HSE06@PBE gives In₂GeSiO₇ in Cm, monoclinic (uniaxial [010] strain of -2%) a theoretical energy band gap of 4.2 eV.
GGA-PBE gives CdZn₃S₄ in R3m, rhombohedral a theoretical energy band gap of 1.5 eV. In experiments on Cd0.25Zn0.75S (alloy, P63mc), the band gap is 3.2 eV (film, optical absorption).
r2SCAN meta-GGA gives LaCu₃Pt₂ in P6/mmm, hexagonal (uniaxial [11̄00] strain of -0.8%) a theoretical energy band gap of 0.0 eV.
GGA-PBEsol gives Ti3MoSi3Ge in Pm (-3% uniaxial strain along [100], other dimensions held) (remark: doubtful: it relaxed to a cell whose proportions differ from the given one's by over 8%) a theoretical energy band gap of 0.0 eV.
GW (G0W0 from LDA) predicts that caesium fluoride in P6₃/mmc, hexagonal has a theoretical energy band gap of 7.7 eV. In the lab, CsF (Fm-3m) shows a band gap of 9.8 eV (single crystal, direct).
GGA-PBE gives HfZr3O8 in P-42m (-3% biaxial strain in the (110) plane) a theoretical energy band gap of 4.0 eV.
TPSS gives Ge₃Si in P6̄m2, hexagonal (uniaxial ε_[0001] = +3%, ε_⊥ = 0) (remark: doubtful: the gap is so narrow that the bands may be crossed or inverted) a theoretical energy band gap of 0.0 eV.
WC gives NbSiC₂ in P4̄m2, tetragonal a theoretical energy band gap of 0.0 eV.
rev-vdW-DF2 gives tetragonal yttrium oxide chloride a theoretical energy band gap of 5.1 eV.
GGA-PBE predicts that WTiO₄ in I4̄m2, tetragonal (-1.5% biaxial strain parallel to (001)) has a theoretical energy band gap of 0.0 eV.
r2SCAN meta-GGA predicts that hexagonal lithium iodate (uniaxial [0001] strain of +3%) has a theoretical energy band gap of 3.7 eV. Experimentally, unstrained LiIO3 (P63) has a band gap of 4.37 eV (room-temperature experimental gap).
RPBE gives CdPbTe₂ in R3m, rhombohedral (with the lattice vectors of CdHgTe₂) a theoretical energy band gap of 0.3 eV.
HSE03 gives La₂ScAlO₆ in R3̄, rhombohedral (uniaxial [11̄00] strain of +1%) a theoretical energy band gap of 5.2 eV.
HSE06 hybrid DFT gives ScTlS₂ in P6₃/mmc, hexagonal (+2% biaxial (101̄0) strain at constant perpendicular cell length) a theoretical energy band gap of 1.4 eV. When unstrained ScTlS2 (P63/mmc) is measured, the band gap is 1.51 eV (optical).
PBE0@PBE predicts that PbGe3Si2N8 in Pm (-2.4% uniaxial strain along [010]) has a theoretical energy band gap of 3.0 eV.
WC gives rhodium aluminide in Pm3̄m, cubic (with the lattice vectors of NiAl) a theoretical energy band gap of 0.0 eV.
GGA-PBEsol predicts that PbSi₂N₄ in I4̄2d, tetragonal has a theoretical energy band gap of 0.8 eV.
TPSS gives spinel cadmium aluminum oxide a theoretical energy band gap of 2.9 eV.
GGA-PBE gives rock-salt strontium monoselenide (under 1 GPa) a theoretical energy band gap of 2.2 eV. Experimentally, SrSe (NaCl type, Fm-3m) at ambient pressure has a band gap of 3.81 eV (single crystal, 2 K, indirect, X conduction band to Gamma valence band).
PBE0 gives In₆P₃As₂Sb in P3m1, trigonal a theoretical energy band gap of 0.6 eV.
GGA-PBE gives BaFe₂ZrO₆ in P4/mmm, tetragonal a theoretical energy band gap of 0.0 eV.
r2SCAN meta-GGA predicts that CrMoN₂ in Pmm2, orthorhombic (-0.5% biaxial strain parallel to (001)) has a theoretical energy band gap of 0.0 eV.
GGA-PBE gives diindium trioxide in P4̄m2, tetragonal a theoretical energy band gap of 0.0 eV. In the lab, In2O3 (bixbyite) shows an optical gap of 3.7 eV (onset of strong direct absorption, not the fundamental gap, optical absorption).
GGA-PBE gives CrNbS₄ in Cmmm, orthorhombic (treated as non-magnetic) a theoretical energy band gap of 0.0 eV.